r2SCAN+D3(BJ)-ATM gives In6WO12 in R-3 a lowest q = 0 optical phonon frequency ν_opt (minus sign if imaginary) of 94.28 cm^-1, an average ε∞ of 4.809, a long-wavelength index of refraction (isotropic average) of 2.193 and a refractive index difference ne − no of -0.064.
r²SCAN predicts that trigonal GeSi5C5Sn in P3m1 (-0.8% equibiaxial strain in (0001)) has a lowest q = 0 optical phonon frequency ν_opt (minus sign if imaginary) of 75.23 cm^-1.
r²SCAN predicts that Ba3In2O6 in I4/mmm (+2% biaxial strain in the (110) plane) has an out-of-plane strain normal to (110) of -1.161 %.
PBE0+SOC gives monoclinic HgIn2PbCl4 in C2/m a computed minimum direct band gap of 3.020 eV.
PBEsol gives monoclinic monocalcium aluminate (CaAl2O4) in P2_1/m (-1.6% equibiaxial strain in (001)) a lowest q = 0 optical phonon frequency ν_opt (minus sign if imaginary) of 162.6 cm^-1.
PBEsol gives antifluorite potassium telluride (uniaxial strain ∥ [001]: +4.5%) a lowest q = 0 optical phonon frequency ν_opt (minus sign if imaginary) of 98.97 cm^-1.
PBEsol gives tetragonal ScInAl2N4 in P-4m2 (remark: without LO-TO splitting) a highest phonon wavenumber at q = 0 (without LO–TO splitting) of 736 cm^-1.
PBEsol gives tetragonal NaMgBN2 in I-4m2 (uniaxial strain ∥ [001]: -1.5%) a volume of 15 Å^3/atom.
PBEsol+DMFT predicts that trigonal HfV2S3Se3 in P3m1 has a maximum dynamically screened moment of a d shell in the paramagnetic state of 0.862 μ_B, a largest instantaneous d-shell moment m_inst of 1.947 μ_B and a quasiparticle mass enhancement factor m*/mb of 1.783.
r2SCAN+D3(BJ)-ATM+SOC gives orthorhombic Au3Zn in Cmmm (lattice fixed to that of Au3Ag) a density of states within about 0.2 eV of the Fermi energy of 0.271 states/eV per atom.
BEEF-vdW gives rhombohedral Lu2PtAl3 in R-3m a formation energy from the elements of -0.8 eV per atom.
In experiments on unstrained BiVO4 (I41/amd), the volume is 14.63 Å³/atom (diffraction). MACE-MPA-0 (machine-learned potential) predicts that tetragonal zircon BiVO4 in I41/amd (+0.8% uniaxial strain along [100]) has a volume of 15 Å^3/atom.
When Sr2Cr3As2O2 (I4/mmm) is measured, the ordered moment is 2.68 μB (for Cr, neutron powder diffraction). PBEsol+SOC gives tetragonal Sr2Cr3As2O2 in I-4m2 a density of states within about 0.2 eV of the Fermi energy of 0.452 states/eV per atom, a largest local magnetic moment (spin contribution) of 3.093 μ_B and a maximum on-site orbital magnetic moment (absolute value) of 0.041 μ_B.
r²SCAN gives trigonal SnSiGe2 in P3m1 (1.5 GPa) an a-axis length of 4.078 angstrom, a c-axis lattice parameter of 6.776 angstrom, a ρ of 4.969 g cm⁻³, a mean nearest-neighbor separation of 2.481 angstrom, a shortest Ge nearest-neighbour distance of 2.449 angstrom and a longest Ge–X distance (X = first-shell neighbor) of 2.559 angstrom.
Measurements on TiPd3 (Pm-3m) find a volume of 13.94 Å³/atom (diffraction). LAK gives L12 TiPd3 a volume of 16 Å^3/atom.
PBEsol gives monoclinic RhCu2Al2 in Cm (lattice fixed to that of AgCu2Al2) a density of states within about 0.2 eV of the Fermi energy of 0.344 states/eV per atom, a direction-averaged Drude plasma frequency of 4.719 eV and a direction-averaged resistivity scaling figure of merit (ρ0λ) of 13.67 10⁻¹⁶ Ω m².
AFQMC predicts that tetragonal KRbAl2O4 in I-4 has an atomization energy per atom of 5.318 eV per atom.
PBEsol predicts that monoclinic InGaNSb in Pm (lattice fixed to that of InGaNAs) (remark: without LO-TO splitting) has a highest phonon wavenumber at q = 0 (without LO–TO splitting) of 666 cm^-1.
HSE06 predicts that tetragonal SnSi2 in I4_1/amd (lattice fixed to that of GeSi2) (remark: doubtful) has a computed E_gap of 0.3 eV.
rVV10 gives GeSb2S2Te2 in R3m a volume of 28 Å^3/atom.
GW (G₀W₀@HSE06) predicts that trigonal KMgRhCl6 in P312 has a computed E_gap of 5.0 eV.
r²SCAN predicts that Hf2As3S in P4mm has a ρλ along the c-axis of 274.8 10⁻¹⁶ Ω m².
PBEsol+D3 predicts that CsRbKSb in F-43m has a lowest q = 0 optical phonon frequency ν_opt (minus sign if imaginary) of 49.93 cm^-1.
r²SCAN predicts that orthorhombic CaNi2Si in Pmmn has a formation energy from the elements of -0.5 eV per atom.
r²SCAN predicts that orthorhombic BeSiAs2 in Pna2_1 has a formation energy from the elements of -0.3 eV per atom.
WC predicts that monoclinic rubidium hydrosulfide (RbHS) in P2_1/m has a computed minimum direct band gap of 3.099 eV.
rev-vdW-DF2 gives BeCdGe2As4 in I-4 (remark: doubtful: it includes the strain energy of another functional's geometry) a formation energy from the elements of -0.1 eV per atom.
TASK gives monoclinic CsKBi2O4 in C2 a hole effective mass (harmonic mean over directions) of 2.095 m₀.
PBEsol gives trigonal Sr2MgTe3 in P-3m1 a Debye temperature derived from elastic moduli of 216.3 K.
PBEsol gives InPS2Se2 in P1 (remark: doubtful) a conduction-band effective mass of 1.13 m₀.
r²SCAN predicts that rhombohedral CdIn2HfO6 in R3 has a hole effective mass (harmonic mean over directions) of 1.514 m₀.
HSE06 gives orthorhombic KAuS in Cmcm (remark: doubtful: it relaxed to a cell whose proportions differ from the given one's by over 8%) a computed minimum direct band gap of 3.270 eV.